MgAl2S4 (P-42m) was studied in DFT (LDA), where its static dielectric constant equals 7.5.
In the lab, unstrained CdSe (P63mc) shows a volume of 28.05 Å³/atom (diffraction). sphalerite-type cadmium selenide (+1% strain applied along the [110] axis) was studied in MACE-MPA-0+D3(BJ) (machine-learned potential), where its volume equals 29.0 Å³/atom.
Within r²SCAN+D3(BJ), Mg2AlNO2 (Cmc21) is found to have a static dielectric constant of 6.6.
Within DFT-PBEsol, sodium hexafluorostannate (P-31m) is found to have a mean electron effective mass of 0.66 m_e.
Within TM, SrBe2P2 (I4/mmm) is found to have a theoretical band gap of 0.65 eV.
Within PET-OMat-S (machine-learned potential), Y4ZnAl (P4/mmm) is found to have a volume of 26.7 Å³/atom.
Within DFT (r2SCAN), LiLa2CuO2Se2 (P-4m2) is found to have a density of 6.062 g/cm³, a mean distance to the nearest neighbour of 2.445 Å, a lattice constant a of 4.076 Å, a lattice constant c of 8.872 Å and a mean distance from the Se site to its 4 nearest neighbours of 2.511 Å.
BaAcO2Br (I4mm) was studied in DFT (LDA), where its theoretical band gap equals 2.72 eV.